Computed values

tetragonal BaSr2LaIn4 in I4/mmm by SevenNet-0 (machine-learned potential) => V/N 34.3 Å³/atom
tetragonal CaMoO4 (calcium molybdenum oxide) in I41/amd by PBEsol => V/N 14.7 Å³/atom [measured: CaMoO4 (I41/a): volume 12.99 Å³/atom (298 K, diffraction)]
hexagonal SrZn2 in P63/mmc by PBEsol => V/N 21.4 Å³/atom [measured: SrZn2 (Imma): volume 24.28 Å³/atom (diffraction)]
tetragonal RhCo4Al5 in P4/mmm by PET-OMat-S (machine-learned potential) => V/N 12.0 Å³/atom
ZrSe2 in P-6m2 by r2SCAN+D3(BJ) => V/N 25.7 Å³/atom
monoclinic Bi2Se2Te in Cm by HSE06+D3 => V/N 30.7 Å³/atom [measured: Bi2Se2Te (R-3m): volume 29.43 Å³/atom (diffraction)]
Sc2ZrO in Cmmm by HSE06 => V/N 17.7 Å³/atom
cubic Cs2InBiI6 in Fm-3m by r2SCAN => V/N 49.7 Å³/atom